DFT results

Within r2SCAN+D3(BJ), monoclinic GaPS2Se2 (space group C2) (on the lattice of InPS2Se2) is found to have a static dielectric constant κ of 8.4.
Within r2SCAN+D3(BJ)-ATM, zinc-blende ZnSe (space group F-43m) is found to have a static dielectric constant κ of 9.3. As measured, it has a static permittivity of 9.1 (unclamped).
Ag2InGaGeO6 (space group C2) was studied in PBEsol (remark: doubtful), where its static dielectric constant κ equals 8.9.
Within PBEsol, monoclinic magnesium pyrovanadate (space group C2/m) (-1% biaxial strain in the (100) plane) is found to have a static dielectric constant κ of 63.6. When unstrained Mg2V2O7 (P-1) is measured, the static permittivity is 10.5 (polycrystal, microwave dielectric measurement).
Within r2SCAN+D3(BJ), alpha-strontium monoaluminate is found to have a static dielectric constant κ of 8.6.
Within PBEsol, SrCaZn2Cl8 (space group I-4) (+1.8% shear strain between [001] and [110]) is found to have a static dielectric constant κ of 9.5.
cubic perovskite caesium magnesium chloride was studied in PBEsol, where its static dielectric constant κ equals 8.4.
Within r²SCAN, LaCS (space group C2/m) is found to have a static dielectric constant κ of 15.8.
Within PBEsol, tetragonal RbAgC2 (rubidium silver carbide) (space group P4/mmm) is found to have a static dielectric constant κ of 6.1.
Within r2SCAN+D3(BJ)-ATM, tetragonal KP3 (potassium phosphide) (space group I4/mcm) is found to have a static dielectric constant κ of 7.9.
Within PBEsol, tetragonal In4GaAl3P8 (indium gallium aluminum phosphide) (space group P-4m2) is found to have a static dielectric constant κ of 12.4.
Within PBEsol, tetragonal CsNaLiTaS4 (space group I-4) is found to have a static dielectric constant κ of 8.2.
rhombohedral Ca4N2HCl (space group R-3m) was studied in PBEsol, where its static dielectric constant κ equals 15.0.
monoclinic Na2In3Br5 (sodium indium bromide) (space group C2/m) was studied in r²SCAN, where its static dielectric constant κ equals 22.6.
Within r²SCAN, monoclinic In2Ga2AlAs2P3 (space group Cm) is found to have a static dielectric constant κ of 12.3.
SnS2 (space group Fd-3m) (+1.8% shear strain between [001] and [110]) was studied in r²SCAN, where its static dielectric constant κ equals 12.6. In the lab, unstrained SnS2 (P-3m1) shows a static permittivity of 17.8 (in the basal plane).
Within PBEsol, orthorhombic BaScAgS2Se (space group Cmcm) (at 2 GPa) (remark: doubtful) is found to have a static dielectric constant κ of 23.7.
Within r²SCAN, trigonal KMgBiCl6 (potassium magnesium bismuth chloride) (space group P312) is found to have a static dielectric constant κ of 7.6.
Within PBEsol, MgBiO3 (space group R-3) (remark: doubtful) is found to have a static dielectric constant κ of 22.0.
Al5C3N (space group P63mc) (-2% biaxial strain in the (0001) plane) was studied in PBEsol, where its static dielectric constant κ equals 14.5.
Within r²SCAN, rhombohedral MgCaO2 (magnesium calcium oxide) (space group R-3m) (-2.4% biaxial strain in the (0001) plane) is found to have a static dielectric constant κ of 11.6.
monoclinic NaLi3Cu4S4 (sodium lithium copper sulfide) (space group C2/m) was studied in PBEsol (remark: doubtful), where its static dielectric constant κ equals 27.6.
Within PBEsol, CdGaAlSSe3 (space group P1) is found to have a static dielectric constant κ of 9.7.
Within r²SCAN, trigonal dipotassium hexafluorozirconate (space group P-31m) is found to have a static dielectric constant κ of 5.7.